First-principles data

Crystal  Symmetry  System  Method  Remark  Result  expt.
Hg8Cd2S5Se5  P1, #1  -  PBE0  -  computed widest gap near the Fermi level 0.950 eV; computed gap between filled and empty levels 0.950 eV  -
β-trilithium phosphate  Pmn21, #31  Br_O (site 3 of 3), on 1 of 16 sublattice sites  DFT-HSE06  -  computed widest gap near the Fermi level 3.002 eV; computed gap between filled and empty levels 2.216 eV; net spin moment of the cell 1 μB; largest spin moment on one atom 0.284 μB  undoped Li3PO4 (Pnma): optical gap 8.37 eV (single crystal, 78 K, optical absorption edge at K = 100 cm-1)
MoNbTa2C3  R3m, #160  Mn_Ta (3-fold site), on 1 of 8 sublattice sites  MACE-MPA-0 (machine-learned potential)  -  substitution energy 0.82 eV  -
Zn4AgBa2Ge3  P-4m2, #115  neutral Vac_Ag, cell size N_atoms = 40  MS-PBEl  -  density of states within about 0.4 eV of the Fermi level 0.312 states/eV per atom  -
HfSnS2Te2  P-3m1  I substituting for S, 1 in 8  r²SCAN+D3(BJ)  -  substitution energy 0.53 eV  -
Al3Pt2  P-3m1, #164  Zr_Pt, on 1 of 18 sublattice sites  rev-vdW-DF2  -  density of states within about 0.4 eV of the Fermi level 0.262 states/eV per atom  -
AuBa2P(110) surface  Fm-3m, #225  13.8 Å thin film  DFT-HSE06  -  computed smallest direct gap 1.024 eV  -
GaPt7Ca2Si3  I-4m2, #119  -  DFT (LDA)  -  density of states within about 0.4 eV of the Fermi level 0.289 states/eV per atom  -
Ru6Y4SiGe9  P1, #1  pair arrangement: intermediate  DFT-PBEsol  doubtful: the reference from which the result counts may be unsound  interaction energy of the pair (negative for attraction) -0.003 eV  -
ZnMg2S2Se(100) surface  Cmc21, #36  17.9 Å thin film  DFT-PBEsol  -  electron affinity 3.30 eV  -
CoCrV2  P4/mmm, #123  -  DFT-r2SCAN  doubtful: the average over energy may be far from the value at the Fermi level itself, and can even change the other way  density of states within about 0.4 eV of the Fermi level 0.767 states/eV per atom  -
Sn2Zn2CaBa  P-3m1, #164  -  DFT-PBEsol  -  volume 26.3 Å³ per atom  -
MnTl2SiSe4  I-42m, #121  -  DFT-HSE06  not the ground state  lattice constant a 8.145 Å; lattice constant c 6.562 Å; density 6.162 g/cm³; mean distance to the nearest neighbour 2.577 Å; shortest distance between two atoms 2.292 Å  -
CuPd6Co4Fe  Pmm2, #25  -  DFT-PBEsol  -  density of states within about 0.4 eV of the Fermi level 1.078 states/eV per atom; spin polarisation near the Fermi level -68.19 %; largest spin moment on one atom 2.993 μB  -
MoTi3  Imma, #74  -  DFT-r2SCAN  -  density of states within about 0.2 eV of the Fermi level 1.228 states/eV per atom  -
CaMnRuP2  F222  -  DFT-PBEsol  -  computed band gap 0.00 eV  -